Compound; Space group; Case; Functional; Remark; Result; expt.
cubic In2ZnS4; -; -; revPBE; -; directional harmonic mean hole mass ⟨1/mh*⟩⁻¹ 1.028 m0; -
ScCsF4 (100); I-4m2; 4.1 Å thick; optB88-vdW; doubtful: it includes the strain energy of another functional's geometry; surface formation energy 0.2 J m-2; -
PtMnSb; F-43m; As atom occupying a Sb lattice site (As_Sb), substitution level 1/8; DFT-PBEsol; doubtful: the average over energy may be far from the value at the Fermi level itself, and can even change the other way; spin polarization around the Fermi energy 76.21 %; -
ordered Sn0.5Si0.5O2; P21; Ta atom occupying a Sn lattice site (Ta_Sn), substitution level 1/4; DFT (r2SCAN); -; "lattice parameter a 5.442 angstrom; cell length b 4.729 angstrom; c 7.465 angstrom; ⟨d⟩ from the doped site to its 5 NNs 1.976 angstrom; volume change per atom 9.768 %"; -
Hf3S4Se2; -; Br atom occupying a S lattice site (Br_S) (site 1 of 2) in a sheet, doped with 8.33% bromine; DFT-PBE; doubtful; "total spin magnetic moment of the cell 0.015 μ_B; maximum atom-resolved spin moment 0.001 μ_B"; -
SnZnMgGeO6; R3; -; DFT (r2SCAN); -; electron effective mass m* 0.28 m0; -
SiC; Cm; -; RPBE; doubtful: it includes the strain energy of another functional's geometry; enthalpy of formation 0.6 eV per atom; SiC (phase not stated): formation enthalpy = -65.3 kJ/mol (298 K, marked uncertain)
Al2Ga3BAsSb5; Cm; -; PET-OMat-S (machine-learned potential); -; "modulus of rigidity (Hill average) 31.03 GPa; Hill-averaged Young's modulus 77.71 GPa; maximum zone-centre phonon frequency ω_max of the modelled cell 502.9 1/cm; ΔE_mix vs. P1 Ga3Al3AsSb5 and P1 Ga3B3AsSb5 10.44 meV/atom"; -
TaMoN; P4/nmm; (100) surface, 7.7 Å film; DFT-PBE; -; surface formation energy 3.1 J m-2; -
AlInO3 (010); Cc; 12.1 Å thick; RPBE; -; CBM depth below vacuum 4.1 eV; -
Ta2TiN3 (001); I4/mmm; 13.0 Å thick; DFT (r2SCAN); -; electronic density of states near the Fermi level (within about 0.2 eV) 0.418 states/eV per atom; -
Hf2N2O; C2/m; -; HSE06@PBE; -; "theoretical largest spacing between adjacent energy levels near the Fermi level 3.195 eV; theoretical electronic gap between occupied and empty levels 3.195 eV"; -
pyrite IrS2; -; Sb atom occupying an Ir lattice site (Sb_Ir), doped with 25% antimony; DFT-PBE; -; electronic density of states near the Fermi level (within about 0.4 eV) 0.521 states/eV per atom; -
In3Ga2AlP6; P3m1; Si substituting for Ga (site 1 of 2), 1 in 6; DFT (r2SCAN); doubtful; theoretical largest spacing between adjacent energy levels near the Fermi level 0.626 eV; -
Al3InGa4O12; P-3m1; -; DFT-PBE; -; enthalpy of formation -2.1 eV per atom; -
Ru; -; -; MACE-MPA-0 (machine-learned potential); -; atomic volume 14 Å³ per atom; volume = 13.57 Å³/atom (diffraction)
InTe; -; sheet; PBE+D3; -; E_vac − E_VBM 5.0 eV; -
CuAl2 (11-20); P-3m1; 5.7 Å thick; DFT (LDA); doubtful: it includes the strain energy of another functional's geometry; surface formation energy 1.3 J m-2; -
Sn4SeSO6; R3m; -; DFT (LDA); doubtful: it includes the strain energy of another functional's geometry; ΔE_mix vs. R-3m Sn2SO3 and R-3m Sn2SeO3 1.033 meV/atom; -
TiSe (10-10); P63/mmc; 11.6 Å thick; DFT-PBE; doubtful: it includes the strain energy of another functional's geometry; surface formation energy 0.8 J m-2; -
AlGaCu2S4; I-4; neutral Cu vacancy (V_Cu) (site 2 of 2), biaxially strained by +2.25% in the (001) plane, cell of 32 atoms; DFT-PBE; -; "average outward displacement of the defect's nearest neighbors -0.037 angstrom; largest displacement magnitude among host-lattice atoms 0.074 angstrom"; -
In3GaP4; Cm; (010) surface, 8.2 Å film; DFT (r2SCAN); -; CBM depth below vacuum 3.9 eV; -
InN (110); F-43m; 14.1 Å thick; vdW-DF-cx; -; E_vac − E_VBM 5.3 eV; -
Ga3As2P (100); I-4m2; 8.0 Å thick; PBE0@PBE; -; CBM depth below vacuum 3.4 eV; -
GaAlO3; R32; neutral O vacancy (site 2 of 2), 40-atom cell, from the pure elements; r2SCAN+D3(BJ); -; formation enthalpy 6.9 eV; -
Sn4GeSi3; R3m; In substituting for Sn (site 1 of 4), under +1% of biaxial strain in the (0001) plane, 25% In; DFT (r2SCAN); -; electronic density of states near the Fermi level (within about 0.4 eV) 0.208 states/eV per atom; -
Ge3SSeTe; P3m1; -; HSE06@PBE; -; "theoretical largest spacing between adjacent energy levels near the Fermi level 0.488 eV; theoretical electronic gap between occupied and empty levels 0.488 eV"; -
TaSnTe4; P2/m; -; PBE+D3(BJ); -; "lattice parameter a 6.284 angstrom; cell length b 3.772 angstrom; c 7.419 angstrom; mass density 7.662 g/cm³; average nearest-neighbor distance 2.819 angstrom; interaxial angle β in the conventional cell 93.41 degrees"; -
Cs6OCl4; R-3c; -; DFT-PBEsol; -; "lattice parameter a 13.13 angstrom; c 16.52 angstrom"; a = 13.247, c = 16.58 Å (diffraction)
TiZrMn2O6; R3; neutral Zr vacancy (V_Zr), pure-element reservoirs, 40-atom supercell; DFT-PBEsol; -; formation enthalpy 6.5 eV; -
Nb5CN4; I4/m; -; SevenNet-0 (machine-learned potential); without LO-TO splitting; ω_max(Γ) 674 1/cm; -
Sn2CdZnO6; R3; -; PBE+U; doubtful: it includes the strain energy of another functional's geometry; ΔE_mix vs. R-3 CdSnO3 and R-3 ZnSnO3 8.912 meV/atom; -